Simulation summary

Crystal  Symmetry  System  experiment  Method  Remark  Result
ordered InP0.5As0.5  P-4m2  +3% uniaxial strain parallel to [001]  -  PET-OMAD-S (machine-learned potential)  -  volume 27.0 Å³/atom
MgCNi3  Pm-3m  at 12 GPa  MgCNi3 (Pm-3m) at ambient pressure: band gap 0 eV (a metal, no gap)  DFT-r2SCAN  -  calculated band gap 0.00 eV
TiO2  P3221  -  TiO2 (P42/mnm): volume 10.39 Å³/atom (300 K, diffraction)  MACE-MPA-0 (machine-learned potential)  -  volume 19.7 Å³/atom
RuCuAl4  I422  -  -  DFT-r2SCAN  -  calculated band gap 0.00 eV
GaAl2B3N6  P3m1  +4.5% shear strain between [11-20] and [1-100]  -  DFT-r2SCAN  -  lowest optical phonon at the zone centre (negative if imaginary) 107.6 cm⁻¹; mean electronic relative permittivity 4.783; long-wavelength refractive index (mean over directions) 2.187
ordered GeS0.25Se0.5Te0.25  Pm  uniaxial [010] strain of +4.5%, laterally clamped  -  rev-vdW-DF2  -  mean distance to the nearest neighbour 2.569 Å; shortest distance from Ge to its first shell of neighbours 2.414 Å; longest distance from Ge to its first shell of neighbours 2.792 Å
Ga2SeS  -  sheet, +4.5% biaxial strain in its plane  -  DFT-PBEsol  doubtful  ionization energy 5.76 eV
SnTiN2  Ima2  -  -  DFT-PBEsol  -  density 5.453 g/cm³; mean distance to the nearest neighbour 1.996 Å; lattice constant a 5.830 Å; lattice constant b 7.861 Å; lattice constant c 5.172 Å; mean distance from the Ti site to its 4 nearest neighbours 1.927 Å
PbSi4C7  P-6  +1.5% uniaxial strain parallel to [1-100]  -  PBE+D3(BJ)  -  calculated band gap 0.19 eV
GeO2  C2/c  -  GeO2 (P42/mnm): volume 9.23 Å³/atom (diffraction)  PET-OMAD-S+D3(BJ) (machine-learned potential)  -  volume 14.7 Å³/atom
Ir3Al  Pm-3m  -  -  MS2  doubtful: it includes the strain energy of another functional's geometry  energy of formation -0.31 eV/atom
BaCa2F6  P-3m1  -  -  DFT-PBE  -  volume 16.1 Å³/atom
HfTaTi2Si4  Pmmm  -  -  PW91  -  density of states within about 0.2 eV of the Fermi level 0.557 states/eV per atom
Pb2HgSTe2  P3m1  -  -  DFT-PBEsol  -  volume 37.9 Å³/atom
TiNbO4  I-4m2  -  -  DFT-PBE  -  lattice constant a 3.929 Å; lattice constant c 9.766 Å; density 4.510 g/cm³; mean distance to the nearest neighbour 2.007 Å; shortest distance from Nb to its first shell of neighbours 2.006 Å; longest distance from Nb to its first shell of neighbours 2.027 Å
HgSiBi2  P3m1  3 GPa  -  DFT-PBEsol  -  density of states within about 0.2 eV of the Fermi level 0.506 states/eV per atom